formula, space group, case, method, remark, result, experimental value
AlCV2, R-3m, -, WC, doubtful: it includes the strain energy of another functional's geometry, energy relative to the P63/mmc phase 91.04 meV/atom, -
Au2Cu, I4/mmm, -, HSE06 hybrid DFT, -, mean atomic volume 15.8 Å^3/atom, -
BaCa2PtSr, P4/mmm, -, r2SCAN meta-GGA, -, ΔEf -0.46 eV/atom, -
KRhS2, P-3m1, -, DFT (PBEsol), without LO-TO splitting, highest optical phonon frequency at Γ 325 cm^-1, -
ordered Mg0.5Cd0.5SnBi2, I-4, -, DFT (PBEsol), -, ΔEf 0.07 eV/atom, -
Mg2ZnCdPt2O8, Imm2, +0.5% uniaxial strain along [010], WC, -, calculated direct band gap 0.903 eV, -
AuInO2, R-3m, -, r2SCAN meta-GGA, -, lowest Γ-point phonon frequency excluding acoustic modes (imaginary reported as negative) 96.66 cm^-1, -
ordered CaGe0.5Si0.5, Amm2, -, r2SCAN meta-GGA, -, calculated energy gap 0.00 eV, -
CuGeZr, P63/mmc, -, PET-OMat-S (machine-learned potential), -, single-crystal elastic constant C44 90.91 GPa; isotropic Poisson ratio (VRH) 0.267; longitudinal acoustic velocity (polycrystalline average) 5.339 km s⁻¹; transverse sound velocity vt of the polycrystalline aggregate 3.009 km s⁻¹; θD^el 390.0 K, -
BeCd4MgS2Se4, Cm, -, r2SCAN meta-GGA, -, mean atomic volume 25.1 Å^3/atom, -
InN, F-43m, -4.5% biaxial strain in the (110) plane, vdW-DF3-opt1, -, mean atomic volume 14.8 Å^3/atom, unstrained InN (P63mc): volume 15.39 Å³/atom (diffraction)
CoIrMgZr, F-43m, -, MACE-MPA-0 (machine-learned potential), -, shear modulus (VRH average) 58.69 GPa; Hill Young's modulus EH 154.7 GPa; single-crystal elastic constant C11 194.7 GPa; single-crystal elastic constant C12 114.8 GPa; single-crystal elastic constant C44 75.95 GPa; isotropic Poisson ratio (VRH) 0.318, -
fluorite CdF2, -, -, DFT (PBEsol), -, isotropic Poisson ratio (VRH) 0.368; longitudinal acoustic velocity (polycrystalline average) 4.857 km s⁻¹; transverse sound velocity vt of the polycrystalline aggregate 2.218 km s⁻¹; θD^el 315.9 K, "Poisson's ratio 0.358 (fluorite, 295 K, Hill average of single-crystal constants, ultrasonic pulse), longitudinal speed of sound 4.829 km/s (fluorite, 295 K, Hill average of single-crystal constants, ultrasonic pulse), transverse speed of sound 2.274 km/s (fluorite, 295 K, Hill average of single-crystal constants, ultrasonic pulse), Debye temperature 321.9 K (fluorite, 295 K, from elastic constants, Hill average of single-crystal constants, ultrasonic pulse)"
PbSbTe3, P21/m, -, HSE12+SOC, -, electronic density of states near the Fermi level (within about 0.2 eV) 0.454 states/eV per atom, -
ordered HgGe0.5Si0.5As2, I-4, under uniaxial strain of -1% in the [001] direction, r2SCAN meta-GGA, without LO-TO splitting, highest optical phonon frequency at Γ 368 cm^-1, -
GaScSe3TeZn, P1, -, DFT-LDA, -, average electron effective mass 0.77 mₑ, -